| Compound | Space group | System | observed | Theory | Theoretical E_g^dir [eV] |
|---|---|---|---|---|---|
| strontium hafnate | Cmcm | - | SrHfO3 (Pnma): band gap = 6.1 eV (film, spectroscopic ellipsometry) | DD-r2SCANH | 5.940 |
| Zn₂BeS₃ | Imm2 | at 6 GPa | - | HSE06 | 4.246 |